Q: What does vdW-DF-C09 give for MgW$_4$AlC$_2$ in No. 187?
A: The volume is 13.6 Å³/atom.

Q: What does r²SCAN give for ordered Mg$_{0.25}$Cd$_{0.75}$Se in No. 160?
A: The volume is 28.2 Å³/atom.

Q: What does SOGGA give for MgY$_2$ in No. 123?
A: The volume is 28.0 Å³/atom.

Q: What does SCAN+rVV10 give for CaSe$_2$ in No. 12?
A: The volume is 29.3 Å³/atom.

Task: estimate the r2SCAN+D3(BJ)-ATM result for 2H-TaS$_2$ in No. 194 (+3% strain applied along the [11$\bar{2}$0] axis).
Answer: volume 19.8 Å³/atom
Measurements on unstrained TaS2 (P63/mmc) find a volume of 19.18 Å³/atom (diffraction).

Q: What does MACE-MPA-0 (machine-learned potential) give for Co$_3$Cu in No. 139?
A: The volume is 11.2 Å³/atom.

Q: What does r²SCAN give for Re$_5$Ga in No. 65 (-1.5% biaxial strain parallel to (100))?
A: The volume is 14.5 Å³/atom.

Q: What does HSE give for ordered K$_{0.5}$Na$_{0.5}$Mg$_{0.25}$Zn$_{0.75}$P in No. 42?
A: The volume is 21.9 Å³/atom.

Task: estimate the HISS result for Zr$_2$HgN in No. 63.
Answer: volume 16.6 Å³/atom

Task: estimate the r²SCAN result for GaBP$_2$ in No. 26.
Answer: volume 15.6 Å³/atom

Q: What does r²SCAN give for In3BN2P2 in P-4m2?
A: The volume is 16.8 Å³/atom.

Task: estimate the HSE result for Mo$_3$AlGa$_2$Sb$_3$ in No. 42 (-1.6% biaxial strain parallel to (100)).
Answer: volume 16.5 Å³/atom

Q: What does GGA-PBEsol give for Zr$_2$AuCu in No. 123?
A: The volume is 18.1 Å³/atom.

Task: estimate the PET-MAD-S 1.6 (machine-learned potential) result for ordered In$_{0.5}$Ga$_{0.5}$P$_{0.25}$As$_{0.75}$ in No. 156 (under 2 GPa).
Answer: volume 24.2 Å³/atom

Task: estimate the EAM (force field) result for MoCuAl4 in I4/mmm.
Answer: volume 20.0 Å³/atom

Task: estimate the GGA-PBEsol result for BaPbWO$_6$ in No. 149.
Answer: volume 16.3 Å³/atom